Simulation summary

* Mg$_3$ZnS$_2$O$_2$ in Cmmm, #65: PBEsol+D3 m$_e$* 0.35 m_0
* B$_2$Te$_5$ in I4/m, #87: DFT (PBE) lattice constant a 7.989 Å, unit-cell edge length c 6.162 Å
* Ga2SeS, sheet: PET-OMAD-S (machine-learned potential) mean in-plane stiffness (2D Young's modulus) 70.85 N/m
* SnGeS$_4$ in P2/m, #10, two-dimensional (2D) nanosheet, 1-layer: DFT (LDA) IP 6.7 eV
* TiPt$_3$Si$_3$Ge in Pm, #6: DFT (PBEsol) lattice constant a 5.587 Å, b-axis lattice constant 3.569 Å, unit-cell edge length c 6.170 Å, mass density 10.66 g/cm3, average nearest-neighbour interatomic distance 2.447 Å, β (conventional cell) 90.49 deg
* Si2GeN4 in P21/m, (010) surface, 5.9 Å film: MACE-MPA-0 (machine-learned potential) surface energy 2.2 J/m²
* In$_2$TeS, two-dimensional (2D) nanosheet: PBE0@PBE (remark: doubtful) CBM depth below vacuum 3.6 eV
* Ti$_3$NbSi$_8$ in Cm, #8, point defect Hf$_{Ti}$ (site 1 of 2), 1 of 6 replaced: SevenNet-l3i5 (machine-learned potential) substitution energy 0.1 eV
* epsilon-Ti2N in P42/mnm, (100) surface, 7.4 Å film: DFT (PBE) (remark: doubtful: it includes the strain energy of another functional's geometry) surface energy 2.7 J/m²
* CoNiSi$_4$ in P4/mmm, #123: DFT (PBE) (remark: doubtful) D(E) averaged from about 0.4 eV below to about 0.4 eV above E$_F$ 0.226 states/eV per atom
* CdInAlO4 in R3m, (11-20) surface, 6.7 Å film: DFT (PBE) IP 6.0 eV
* α-GeS, two-dimensional (2D) nanosheet, 2 monolayers: HSE06@PBE CBM depth below vacuum 3.2 eV [observed: GeS (Pnma): electron affinity = 4.11 eV (photoemission ionisation energy minus band gap)]